tetragonal Co1 Cu1 Ni1 (I4mm, #107), under biaxial strain of +1% in the (100) plane
functional: PET-OMat-S (machine-learned potential)
volume: 11.3 Å³/atom

orthorhombic Al1 W1 (Cmmm, #65)
functional: revTPSS
volume: 15.1 Å³/atom

rhombohedral Co3 Ir1 Si4 (R3, #146)
functional: DFT-PBEsol
volume: 11.4 Å³/atom

In3GaPSb3 (Amm2)
functional: DFT (r2SCAN)
volume: 31.1 Å³/atom

tetragonal ordered ZrIn₁.₅Al₁.₅ (P4̄m2, #115)
functional: DFT (LDA)
volume: 18.9 Å³/atom

orthorhombic Al3 La2 Pb1 (Pmm2, #25)
functional: DFT (LDA)
volume: 25.1 Å³/atom

trigonal Au2 Cu1 In1 Sn1 (P3m1, #156), under biaxial strain of -1.5% in the (112̄0) plane
functional: DFT (r2SCAN)
volume: 19.8 Å³/atom

tetragonal Ca1 Ga2 Mn2 (I4/mmm, #139)
functional: MACE-MPA-0 (machine-learned potential)
volume: 18.6 Å³/atom

monoclinic Ni3 Pt1 Si4 (Pm, #6), under biaxial strain of +0.5% in the (001) plane
functional: PET-MAD-S 1.6 (machine-learned potential)
volume: 12.8 Å³/atom

monoclinic Ag5 Ni1 Sn2 (Pm, #6), under biaxial strain of +1% in the (100) plane
functional: DFT-PBEsol
volume: 17.3 Å³/atom

LiGaSe2 (P-4m2), Pm order with 67% unlike pairs
functional: SevenNet-l3i5 (machine-learned potential)
volume: 23.8 Å³/atom
observed: LiGaSe2 (Pna21): volume = 22.98 Å³/atom (diffraction)

TaOBr3 (C2/m)
functional: rVV10
volume: 24.9 Å³/atom

orthorhombic Ba2 O6 Sn1 Ti1 (Amm2, #38), uniaxial [001] strain of -2%
functional: rigid-ion Morse (force field)
remark: doubtful
volume: 13.3 Å³/atom

orthorhombic Fe1 Mn1 Pd1 Pt1 (Pmmm, #47)
functional: DFT-PBE
remark: not the ground state
volume: 14.5 Å³/atom

WRh3 (P63/mmc), -1% biaxial strain in the (0001) plane
functional: SevenNet-l3i5 (machine-learned potential)
volume: 14.4 Å³/atom
observed: unstrained WRh3 (P63/mmc): volume = 14.00 Å³/atom (diffraction)

rhombohedral As1 Br1 Zn2 (R3m, #160), uniaxial [112̄0] strain of +2.25%
functional: vdW-DF
volume: 28.9 Å³/atom

TaTiN2 (P4/mmm)
functional: CHGNet 0.3.0 (machine-learned potential)
volume: 10.2 Å³/atom

orthorhombic Co1 Ge3 Pd2 Ti3 (Amm2, #38), uniaxial [001] strain of +2%
functional: DFT-PBE
volume: 15.3 Å³/atom

trigonal ordered In₀.₅Ga₀.₅S₀.₅Se₀.₅ (P3m1, #156), under biaxial strain of +3.6% in the (0001) plane
functional: r2SCAN+D4
volume: 26.7 Å³/atom

trigonal ordered Cd₀.₅Hg₀.₅Te (P3m1, #156)
functional: Stillinger-Weber (force field)
volume: 33.8 Å³/atom

TaWMoC3 (R3)
functional: DFT-PBEsol
volume: 10.6 Å³/atom

CdSb (Pbca), -0.75% biaxial strain in the (001) plane
functional: PBE+D3
volume: 29.2 Å³/atom
observed: unstrained CdSb (Pbca): volume = 28.46 Å³/atom (diffraction)

WPCl (P-6m2)
functional: rev-vdW-DF2
volume: 17.5 Å³/atom

monoclinic Co1 Ge2 Pd1 (P2₁, #4)
functional: MACE-MPA-0 (machine-learned potential)
volume: 14.2 Å³/atom

rhombohedral Bi3 In1 Te3 (R3m, #160), under biaxial strain of +2% in the (0001) plane
functional: optB88-vdW
volume: 35.8 Å³/atom

monoclinic magnesium metasilicate (MgSiO₃) (C2/m, #12)
functional: rigid-ion Morse (force field)
volume: 9.5 Å³/atom
observed: MgSiO3 (Pbca): volume = 10.42 Å³/atom (diffraction)

cubic Cs2 I6 Li1 Sb1 (Fm3̄m, #225), pressurized to 6 GPa
functional: DFT-PBEsol
volume: 33.2 Å³/atom

monoclinic C2 Ca1 In2 (P2/m, #10)
functional: WC
volume: 17.9 Å³/atom

trigonal ordered Sn₀.₂₅Ge₀.₆₂₅Si₀.₁₂₅ (P3m1, #156), uniaxial [0001] strain of +0.75%
functional: GFN1-xTB (tight binding)
volume: 26.0 Å³/atom

hexagonal germanium monoselenide (GeSe) (P6₃mc, #186)
functional: rev-vdW-DF2
volume: 28.6 Å³/atom
observed: GeSe (Pnma): volume = 22.91 Å³/atom (diffraction)

tetragonal zirconium monosulfide (ZrS) (P4/nmm, #129)
functional: MS2
volume: 17.8 Å³/atom
observed: volume = 19.88 Å³/atom (diffraction)

HfTiI8 (P2), +0.5% uniaxial strain along [010]
functional: PBE+D3(BJ)
volume: 38.2 Å³/atom